DFT results

DFT-HSE06 gives InAlPAs (space group No. 115) (in the InGaPAs lattice) a calculated smallest direct gap of 1.583 eV.

MS2 gives cubic Hf3N4 (space group I-43d) a calculated smallest direct gap of 1.145 eV. When it is measured, the band gap is 2.05 eV (soft X-ray absorption and emission spectroscopy).

mBJ gives tantalum(V) oxide (space group No. 25) a calculated smallest direct gap of 3.997 eV. Experimentally, Ta2O5 (Amm2) has a band gap of 4.0 eV (powder, diffuse reflectance).

DFT-PBE gives GaAl5Sb3As3 (space group No. 6) a calculated smallest direct gap of 0.614 eV.